Computed values

## WMoSe4 in P-6m2
rev-vdW-DF2 results
volume: 20.6 Å³ per atom

## TaMoW2 in No. 47
PBEsol results
formation energy: -0.11 eV per atom

## β-trisilicon tetranitride in No. 176, at 5 GPa
r2SCAN results
volume: 10.2 Å³ per atom
experiment: Si3N4 (P63/m) at ambient pressure: volume 10.39 Å³/atom (150 K, diffraction)

## Ni2Si in Fm-3m
PBE results
D_calc: 6.422 g/cc
mean distance to the closest neighbouring atom: 2.303 Å
lattice parameter along the a axis: 5.319 Å
⟨d⟩ from the Ni site to its 4 NNs: 2.303 Å
experiment: Ni2Si (orthorhombic, Pnma): density 7.23 g/cm³

## stishovite (SiO2) in P42/mnm, -3.6% uniaxial strain along [110]
PBEsol results
volume: 7.6 Å³ per atom
experiment: unstrained SiO2 (P42/mnm): volume 7.75 Å³/atom (diffraction)

## VMoSe2Te2 in No. 156, on the lattice of WMoSe2Te2
LDA results
net spin moment: 0.11 μB per atom

## CrWN2 in No. 187
rSCAN results
remark: doubtful: it includes the strain energy of another functional's geometry
energy relative to the ordered P-62m structure: 83.84 meV/atom

## NaCoCrF6 in No. 102
r2SCAN results
maximum spin magnetic moment on a single atom: 2.910 μ_B

## ordered GaP0.75Sb0.25 in No. 38, on the lattice of In4P3Sb
r2SCAN results
theoretical energy band gap: 0.00 eV

## ordered Sc0.8In0.2N in No. 166
PET-MAD-S 1.6 (machine-learned potential) results
frequency of the lowest Γ-point optical mode (negative values denote imaginary frequencies): 106.1 cm⁻¹

## PbCrF5 in No. 14
PBE+U results
lattice parameter along the a axis: 5.838 Å
b lattice parameter: 10.82 Å
c-axis lattice parameter: 7.865 Å
β angle of the conventional unit cell: 109.6 deg

## platinum(IV) selenide in No. 205
PBE results
theoretical energy band gap: 0.00 eV
experiment: PtSe2 (1T, P-3m1): band gap 0.62 eV (film, bilayer, scanning tunneling spectroscopy)

## Sr2ZrO4 in No. 55, +0.5% biaxial strain in the (010) plane
MACE-MPA-0+D3(BJ) (machine-learned potential) results
energy difference ΔE with respect to the unstrained lattice: 0.448 meV/atom
⟨σ∥⟩ (tension positive): 0.938 GPa

## AgCrSeTe in No. 160, -1.5% biaxial strain in the (0001) plane
optB88-vdW results
volume: 27.4 Å³ per atom

## InGaAsBi in No. 25, on the lattice of InGaAsSb
PET-OMAD-S (machine-learned potential) results
modulus of rigidity (Hill average): 18.25 GPa
E_Hill: 49.48 GPa

## YHf2Zr in No. 25, +3.6% uniaxial strain along [001], other dimensions held
PBEsol results
average DOS within approximately ±0.2 eV of the Fermi level: 0.894 states/eV per atom
⟨vF⟩: 2.717 10⁵ m/s
energy difference ΔE with respect to the unstrained lattice: 13.11 meV/atom
uniaxial stress (+ tensile, − compressive): 4.621 GPa